Computed values

| formula | symmetry | case | method | remark | computed E_gap [eV] | experiment |
|---|---|---|---|---|---|---|
| VMoC₂ | P4/mmm | constrained to the VNbC₂ lattice | PBEsol | - | 0.0 | - |
| HfO₂ (hafnium(IV) oxide) | P3₂21 | - | HSE06@PBE | - | 6.0 | HfO2 (monoclinic, P21/c): band gap 5.8 eV |
| Na4Ag4SeSTe2 | I4mm | +1.2% biaxial strain in the (001) plane | PBEsol | doubtful: the gap is so narrow that the bands may be crossed or inverted | 0.1 | - |
| TiBr₂ (titanium(II) bromide) | - | 2D form | HSE06 | - | 0.8 | - |
| CaFe₂O₄ (monocalcium ferrite) | I4₁/amd | - | AM05 | - | 0.0 | CaFe2O4 (orthorhombic, Pnma): band gap 1.9 eV |
| ordered AlSe₀.₇₅S₀.₂₅ | P3m1 | - | LDA (VWN) | - | 1.1 | - |
| 21R-carborundum | R3m | +4.5% [11̄00] uniaxial strain, lateral dimensions fixed | GFN1-xTB (tight binding) | - | 2.1 | unstrained SiC (21R, R3m): band gap 2.86 eV (exciton energy gap, at 4.2 or 6 K) |
| Si3H | P-3m1 | +2% biaxial strain in the (0001) plane | GW (G₀W₀@PBEsol) | - | 1.4 | - |
| LaLuAl₂O₆ | I4̄2m | - | HSE06@PBE | - | 5.6 | - |
| BaSrMgTeO₆ | F4̄3m | - | PBE | - | 2.0 | - |
| ScIn₂GaO₆ | R3 | - | HSE06 | - | 4.2 | - |
| Cs2Al2SO3 | R-3m | -0.75% biaxial strain in the (0001) plane | HSE06@PBE | - | 4.8 | - |
| brookite TiO2 | Pbca | +1.8% shear strain between [010] and [001] | HSE06 | - | 3.8 | unstrained TiO2 (brookite, Pbca): band gap 3.1 eV |
| PbMgS2 | R3m | at 6 GPa | HSE06@PBE | - | 1.4 | - |
| SnO2 | - | sheet, on the lattice of PtO2 | r²SCAN | - | 3.8 | - |
| Cd2Zn2Se3Te | Cm | -4.5% biaxial strain in the (001) plane, other dimensions held | HSE06@PBE | - | 1.2 | - |
| ZrO₂ (zirconium(IV) oxide) | P4₂/nmc | -0.75% strain applied along the [110] axis | HSE06@PBE | - | 6.1 | unstrained ZrO2 (tetragonal, P42/nmc): band gap 5.8 eV |
| CaPbPt3O8 | R3m | - | PBE0@PBE | - | 2.5 | - |
| rhombohedral silver bismuth diselenide | R3̄m | - | PBEsol | - | 0.0 | AgBiSe2 (P-3m1): band gap 0.6 eV (at an unstated temperature) |
| BaMoSe₄ | I4₁/a | - | HSE06@PBE | - | 1.2 | - |
| ordered Mg₀.₂₅Zn₀.₇₅O | Cm | - | HSE06+D3(BJ) | - | 2.9 | Mg0.25Zn0.75O (alloy, wurtzite, P63mc): band gap 3.8 eV (film, 300 K, optical absorption) |
| kotoite-type Mg₃B₂O₆ | - | - | PBE0@PBE | - | 8.0 | - |
| CrTaO₄ (chromium(III) tantalate) | I4₁md | spin-unpolarized | PBEsol | - | 0.0 | CrTaO4 (alloy, P42/mnm): band gap 2.82 eV (UV-vis diffuse reflectance) |
| AuSbS₂ | R3m | - | revTPSS | doubtful: the gap is so narrow that the bands may be crossed or inverted | 0.1 | - |
| W₂Mo₂S₅Se₃ | P3m1 | (0001) in-plane biaxial strain of +1.2% | rVV10 | doubtful: the gap is so narrow that the bands may be crossed or inverted | 0.0 | - |
| BaSr3Si4N8 | Cm | +3% biaxial strain in the (001) plane | HSE06@PBE | - | 3.8 | - |
| TiCrC₂ | R3̄m | - | r²SCAN | - | 0.0 | - |
| HfNbTi₂O₈ | Pm | [100]–[010] shear strain: +3.6% | RPBE | - | 0.0 | - |
| FeSi-type ruthenium monosilicide | - | - | GW (G₀W₀@PBE) | doubtful: the step to a band edge, which was taken from another method's bands, may not hold here | 0.3 | band gap 0.31 eV (activated resistivity) |
| ordered MoTe₁.₇₅S₀.₂₅ | Cm | (001) in-plane biaxial strain of +3% | HSE06@PBE | doubtful: the step to a band edge, which was taken from another method's bands, may not hold here | 1.1 | - |
| Zr₅CN₄ | R3̄m | - | RPBE | - | 0.0 | - |
| ordered Ge₂.₅Si₀.₅N₄ | I4̄ | - | PBE | - | 1.9 | - |